DFT results

Ag2Ta2Se5 [P21/m, no. 11]; r2SCAN+rVV10; computed least direct gap 0.23 eV
CrNb2N3 [P-62m, no. 189]; r2SCAN meta-GGA; bulk modulus 283 GPa
La2Fe3Sn5 [Pmma, no. 51]; r2SCAN meta-GGA; volume 23.7 Å³ per atom
EuTiCr3As5 [Pnma, no. 62]; r2SCAN meta-GGA; largest atomic moment 6.72 μB; magnetisation 0.00 T; size of the spin polarisation at Fermi level 0.00 %; lead of parallel spins over the best other order -53 meV per magnetic atom
RbNbO3 (rubidium niobate) [P-31c, no. 163]; r2SCAN meta-GGA; magnetic moment 0.00 μB per atom
SmScS2 [R-3m, no. 166]; the Hubbard-I limit (on PBEsol, with multiplets scaled to measurement); height of the empty 4f level above the Fermi level 0.25 eV; valence of the lanthanide in the Hubbard-I limit 3
VMn2 [I4/mmm, no. 139]; r2SCAN meta-GGA; magnetic moment 0.00 μB per atom
PtHg [C2/m]; r2SCAN meta-GGA; magnetic moment 0.00 μB per atom
Fe2TiO5 [Cc]; r2SCAN+U; volume 10.4 Å³ per atom; vs observed: Fe2TiO5 (C2/c): volume 10.43 Å³/atom (diffraction)
BaYCuFeO5 [P4mm, no. 99]; r2SCAN meta-GGA; largest atomic moment 3.56 μB; magnetisation 0.00 T; lead of parallel spins over the best other order -153 meV per magnetic atom
YC (yttrium monocarbide) [I4/mmm, no. 139]; r2SCAN+rVV10; magnetic moment 0.00 μB per atom
PdZrF8 [C2/c, no. 15]; r2SCAN+rVV10; magnetic moment 0.00 μB per atom
LiNbRu2 [Fm-3m, no. 225]; r2SCAN meta-GGA; volume 14.0 Å³ per atom
NaMgIrH6 [P4/nmm, no. 129]; r2SCAN meta-GGA; magnetic moment 0.00 μB per atom
GeRu2O5 [C2/c, no. 15]; r2SCAN meta-GGA; density 7.10 g/cm³; energy above competing phases 118 meV/atom; cohesive energy 5.07 eV/atom
Ca2MnNbO6(001) surface [P1, no. 1]; r2SCAN meta-GGA; surface energy 1.14 J/m²
Li4Mn3Ga2Te9(110) surface [C2, no. 5]; r2SCAN meta-GGA; surface energy 0.33 J/m²
Mn5Al2Si3 [Pmmm]; r2SCAN meta-GGA; largest atomic moment 2.96 μB; magnetisation 0.00 T; size of the spin polarisation at Fermi level 0.00 %; lead of parallel spins over the best other order -53.4 meV per magnetic atom
AgSbTe [Pnma, no. 62]; r2SCAN+rVV10; magnetic moment 0.00 μB per atom
Ni3Pb2S2 [R-3m]; r2SCAN meta-GGA; shear modulus 27 GPa; Young's modulus 73 GPa
Ge3Se7 [Cc]; r2SCAN+rVV10; volume 28.4 Å³ per atom
Fe5S8 [P2, no. 3]; r2SCAN+rVV10; density 4.12 g/cm³; cohesive energy 4.17 eV/atom; states at Fermi level 0.487 per eV per atom
Ca7Cu17O24 [Pmm2, no. 25]; r2SCAN+U; magnetic moment 0.00 μB per atom
Mn2ZnGa [I4/mmm, no. 139]; r2SCAN meta-GGA; volume 14.1 Å³ per atom